Calculated properties

HSE12s run on ZnSe(010) surface [Pmmn, no. 59], d_slab = 12.3 Å finished: calculated minimum vertical band gap = 2.833 eV; vs measured: bulk ZnSe (F-43m): band gap = 2.6 eV (0 K)
DFT-HSE06 run on Tl2HgGeTe4 [I-42m, no. 121] finished: calculated minimum vertical band gap = 0.965 eV
TM run on KRhTe2 [P-3m1], (10-10) surface, 14.1 Å film finished: calculated minimum vertical band gap = 0.492 eV
DFT-HSE06 run on KCl2 [C2/m], (001) surface, 8.8 Å film finished: calculated minimum vertical band gap = 4.162 eV
DFT-PBEsol run on Ge3Si2C(11-20) surface [P3m1, no. 156], d_slab = 3.7 Å finished: calculated minimum vertical band gap = 0.733 eV
HSEsol run on In4S3Se3(100) surface [C2, no. 5], d_slab = 19.6 Å finished: calculated minimum vertical band gap = 0.999 eV
DFT-PBEsol run on tetragonal WO3 [P4/ncc, no. 130] (remark: doubtful: the cell's symmetry or starting geometry may have kept it from a lower structure) finished: calculated minimum vertical band gap = 0.534 eV; vs measured: WO3 (P21/c): smallest direct gap = 3.5 eV (direct optical gap, photoelectrochemical)
DFT-HSE06 run on LaSeO3F [P-1] finished: calculated minimum vertical band gap = 5.927 eV
r²SCAN+D4 run on GaBNP(11-20) surface [P3m1, no. 156], d_slab = 9.5 Å finished: calculated minimum vertical band gap = 1.437 eV
HISS run on TaOI2 [C2/m, no. 12] finished: calculated minimum vertical band gap = 2.310 eV
DFT-PBEsol run on MgPb6S7 [C2/m], (100) surface, 12.9 Å film finished: calculated minimum vertical band gap = 1.285 eV
DFT-HSE06 run on Ba3SnCl2, (010)-cut slab, thickness: approx. 10 Å, indexing: ordered cell, substitution: Ca for outermost Ba finished: calculated minimum vertical band gap = 0.450 eV
HSE12 run on SnTaO3(100) surface [C2, no. 5], d_slab = 10.3 Å finished: calculated minimum vertical band gap = 1.560 eV
DFT-HSE06 run on CaSn2S3(110) surface [I4/mmm, no. 139], d_slab = 8.6 Å finished: calculated minimum vertical band gap = 1.187 eV
DFT-HSE06 run on CaSn2Te3 [Immm], (010) surface, 9.4 Å film finished: calculated minimum vertical band gap = 1.194 eV
WC run on Li4CuNCl2 [Immm, no. 71] finished: calculated minimum vertical band gap = 1.163 eV
HSE06+D3 run on SiP [R3m, no. 160], 2D sheet, layer count 1 finished: calculated minimum vertical band gap = 3.047 eV, hole effective mass (harmonic mean over directions) = 2.785 m_0; vs measured: bulk SiP (Cmc21): band gap = 1.71 eV
DFT-r2SCAN run on SiS [Cmc21, no. 36], 2D sheet, 2-layer finished: calculated minimum vertical band gap = 0.353 eV
AM05 run on La2PdO2 [I4/mmm, no. 139] finished: calculated minimum vertical band gap = 0.421 eV
EV93 run on HgZn3SSe3(010) surface [Cm, no. 8], d_slab = 4.0 Å finished: calculated minimum vertical band gap = 2.204 eV
DFT-PBEsol run on Na2PtS2 [Immm] finished: calculated minimum vertical band gap = 1.476 eV
GW (G0W0@r²SCAN) run on Li2O [P42/mnm], (001) surface, 18.4 Å film (remark: doubtful) finished: calculated minimum vertical band gap = 5.568 eV
DFT-HSE06 run on BaAg2HfSe4(010) surface [I222, no. 23], d_slab = 11.4 Å finished: calculated minimum vertical band gap = 2.248 eV
GW (G0W0@r²SCAN) run on SrS3(100) surface [P-421m, no. 113], d_slab = 6.7 Å finished: calculated minimum vertical band gap = 3.854 eV
rVV10 run on Te2As2Se [R-3m], sheet, 2 layers finished: calculated minimum vertical band gap = 0.678 eV
DFT-PBEsol run on AgAuAl2O4(11-20) surface [P-6m2, no. 187], d_slab = 7.2 Å finished: calculated minimum vertical band gap = 0.548 eV
DFT-HSE06 run on Pb3CdSSe3 [Cm, no. 8] finished: calculated minimum vertical band gap = 1.401 eV
WC run on NaCaClBr2 [Cmcm, no. 63] finished: calculated minimum vertical band gap = 4.088 eV
DFT-HSE06 run on Li4ZnN2 [R-3m], (11-20) surface, 7.2 Å film finished: calculated minimum vertical band gap = 2.293 eV
HISS+SOC run on NaLi2Sb(110) surface [Fm-3m, no. 225], d_slab = 12.0 Å finished: calculated minimum vertical band gap = 1.294 eV
DFT-r2SCAN run on β-PbO2 [P42/mnm], (100) surface, 12.5 Å film finished: calculated minimum vertical band gap = 0.467 eV
LAK run on InAl2P2Sb(100) surface [I-4m2, no. 119], d_slab = 4.1 Å finished: calculated minimum vertical band gap = 1.889 eV